Computed values

With HSEsol, we obtain for CGe5Si6 (Cm, monoclinic) ([001]–[010] shear strain: +3.6%) a calculated band gap of 0.65 eV.
With GGA-PBE, we obtain for CuH2InO2 (P-4m2, tetragonal) (under an applied pressure of 2 GPa) (remark: doubtful) a density of states within about 0.2 eV of the Fermi level of 0.104 states/eV per atom.
Measurements on unstrained Ni (fcc, Fm-3m) find a density of 8.8 g/cm³ (293 K). With GGA-PBEsol, we obtain for Ni (Fm-3m, cubic) (ε_[110] = -0.75%, uniaxial) a density of 9.407 g/cm³, a mean distance to the nearest neighbour of 2.431 Å, a shortest distance from Ni to its first shell of neighbours of 2.431 Å, a longest distance from Ni to its first shell of neighbours of 2.450 Å and a mean transverse strain of 0.213 %.
Calculations on a two-dimensional crystal of As2Bi2S3SeTe2 (in the Bi2Sb2SeTe2S3 lattice) with PBE+D4 yield an ionization energy of 5.31 eV.
Measurements on unstrained BiClO (PbFCl type, P4/nmm) find a = 3.891, c = 7.369 Å (299 K). Measurements on unstrained BiClO (bismoclite, P4/nmm) find a density of 7.72 g/cm³. With PBE+D3(BJ), we obtain for tetragonal BiClO (P4/nmm, tetragonal) (ε_[001] = -2%, uniaxial) a lattice constant a of 3.923 Å, a lattice constant c of 7.182 Å, a density of 7.825 g/cm³, a mean distance to the nearest neighbour of 2.576 Å, a shortest distance from O to its first shell of neighbours of 2.332 Å and a longest distance from O to its first shell of neighbours of 2.332 Å.
Calculations on C2SiTi (R3m, rhombohedral) (under biaxial strain of -1% in the (0001) plane) with WC yield a hole mass (harmonic mean over directions) of 1.376 m_e.
With GGA-PBEsol, we obtain for Co2NiSi6 (P-3m1, trigonal) a formation energy of -0.57 eV/atom.
As measured, SiC (phase not stated) has a shear modulus of 169 GPa (296 K, listed among synthetic fibers) and a Young's modulus of 480 GPa (whisker). With rev-vdW-DF2, we obtain for SiC (P-6m2) a shear modulus (Hill average) of 61.39 GPa, a Young's modulus (Hill average) of 151.3 GPa, an elastic constant C11 of 521.1 GPa, an elastic constant C12 of 172.1 GPa and an elastic constant C13 of 3.30 GPa.
Calculations on WTaC2 (P4/mmm) with GGA-PBE yield a formation energy of -0.21 eV/atom.
Calculations on cubic perovskite AlBiO3 (Pm-3m, cubic) with revPBE yield a bulk modulus of 179 GPa.
Calculations on CsLiO6Ta2 (Pmm2, orthorhombic) with MACE-MPA-0 (machine-learned potential) (remark: doubtful: it relaxed to a cell whose proportions differ from the given one's by over 8%) yield a bulk modulus of 33 GPa.
In the lab, AuITe2 (Pmma) shows a volume of 30.24 Å³/atom (diffraction). Calculations on AuITe2 (Pmma, orthorhombic) with PBE+D3 yield a volume of 31.2 Å³/atom.
With EAM (force field), we obtain for AlCu (Pmmn, orthorhombic) (remark: doubtful: it relaxed to a cell whose proportions differ from the given one's by over 8%) a lowest optical phonon at the zone centre (negative if imaginary) of 84.68 cm⁻¹.
Calculations on a two-dimensional crystal of BrIn2P with PBE+D3(BJ) yield an electron affinity of 5.23 eV.
With LDA, we obtain for Al2GaInSb4 (Pmm2, orthorhombic) a formation energy of -0.16 eV/atom.
With MACE-MPA-0 (machine-learned potential), we obtain for GeHfO3 (Amm2, orthorhombic) (remark: without LO-TO splitting) a highest zone-center phonon frequency of 581 cm-1.